Compound, Space group, System, Functional, Remark, Result, lab value
CdMgO2, #160, P = 4 GPa, PBEsol, -, lowest ω_opt(Γ) (< 0 if imaginary) 74.43 cm^-1, -
NPtV3, #221, -, HSE06, -, "Poisson's ratio (Hill) 0.334; polycrystalline P-wave velocity 6.465 km s⁻¹; speed of sound (shear waves, polycrystal) 3.226 km s⁻¹; θD from elastic constants 474.5 K", -
Al2InN3, #156, (10-10)-plane biaxial strain: +1.5%, PET-OMat-S (machine-learned potential), -, volume 12.6 Å3/atom, -
Rb3Ag3Sb2, R-3m, -, PET-MAD-S 1.6 (machine-learned potential), -, "elastic stiffness c44 9.23 GPa; highest phonon frequency at q = 0 for the cell used in the calculation 194.9 cm^-1; Poisson's ratio (Hill) 0.332; polycrystalline P-wave velocity 2.349 km s⁻¹; speed of sound (shear waves, polycrystal) 1.177 km s⁻¹; θD from elastic constants 121.3 K", -
corundum-type Ga2O3, -, uniaxial strain ε = +3% along [1-100], PBEsol, without LO-TO splitting, highest Γ-point phonon frequency 669 cm^-1, "Ga2O3 (corundum, R-3c): highest zone-centre phonon 686.7 cm⁻¹ (film, Raman scattering)"
CScZr3, #221, -, PBEsol, -, formation energy from the elements -0.31 eV per atom, -
Al3As4Ga3P2, #156, -, PBEsol, without LO-TO splitting, highest Γ-point phonon frequency 434 cm^-1, -
CScY, #10, "under uniaxial strain of +2.4% in the [010] direction, other dimensions fixed", PET-OMat-S (machine-learned potential), -, "energy relative to the unstrained structure 5.295 meV atom⁻¹; uniaxial stress (+ tensile, − compressive) 3.385 GPa", -
Ti2MoAu, Ama2, -, BEEF-vdW, "doubtful: the average over energy may be far from the value at the Fermi level itself, and can even change the other way", DOS within ~0.2 eV of EF 0.843 states/eV per atom, -
Cs2PbS2O8, R-3m, -, mBJ, -, orientationally averaged effective hole mass (harmonic average) 3.008 m₀, -
rock-salt CaO, -, -, PBEsol, without LO-TO splitting, highest Γ-point phonon frequency 274 cm^-1, highest zone-centre phonon 295 cm⁻¹ (infrared dielectric response)
CuRh2Sc, #123, -, PBEsol, -, elastic stiffness c13 154.7 GPa; elastic stiffness c33 228.8 GPa; elastic stiffness c44 92.76 GPa; unscreened plasma energy averaged over polarisation directions 5.000 eV; Drude plasma frequency for light polarized in the basal plane 5.315 eV; Drude plasma energy ħω_p along the c axis 4.301 eV, -
zinc-blende BP, -, -, PBEsol on HSE06 bands + SOC, -, "spherically averaged electron mobility μn (300 K) 1514 cm²/(V s); average electron mobility μe parallel to the strain plane at 300 K 1514 cm²/(V s); μe,⊥(300 K) along the strain-plane normal 1514 cm²/(V s); hole mobility μh at 300 K (averaged over directions) 1112 cm²/(V s); mean μp within the strained plane at T = 300 K 1112 cm²/(V s); component of the hole mobility tensor normal to the strained plane at 300 K 1112 cm²/(V s)", "electron mobility 40 cm²/(V s) (300 K), hole mobility 70 cm²/(V s) (300 K)"
MoTaTiW, #47, -, EAM (force field), -, lowest ω_opt(Γ) (< 0 if imaginary) 98.62 cm^-1, -
AsGeSe, #52, "under uniaxial strain of +2.25% in the [010] direction, other dimensions fixed", r²SCAN+D3(BJ), without LO-TO splitting, highest Γ-point phonon frequency 319 cm^-1, -
Nb2Pd, #69, (100)-plane biaxial strain: +1%, OFR2, -, volume 16.6 Å3/atom, -
Ru3W, #123, -, rev-vdW-DF2, -, volume 14.2 Å3/atom, -
Sc4PdNi2Cu, R-3m, +3% shear strain between [0001] and [1-100], rev-vdW-DF2, -, DOS within ~0.2 eV of EF 0.690 states/eV per atom, -
Ba2LaNbO6, #12, -, r2SCAN, -, volume 16.2 Å3/atom, "volume 15.61 Å³/atom (300 K, diffraction)"
RuY4Zn3, #123, -, r2SCAN, -, electrical resistivity at 300 K 42.2 μΩ cm, -
Ge2NiPd2Ru, #115, -, r2SCAN, -, DOS within ~0.4 eV of EF 0.773 states/eV per atom, -
Ti4Ta4SeS3, I4mm, -, PBEsol+DMFT, -, long-time d-shell moment in the paramagnet (maximum over sites) 0.092 Bohr magnetons; largest instantaneous d-electron local moment 1.570 Bohr magnetons; quasiparticle mass renormalisation 1.085, -
Sc3Ru2Cu, P4/mmm, -, OFR2, doubtful: it includes the strain energy of another functional's geometry, formation energy from the elements -0.49 eV per atom, -
PbSe2, I4/mcm, -, N12, without LO-TO splitting, highest Γ-point phonon frequency 270 cm^-1, -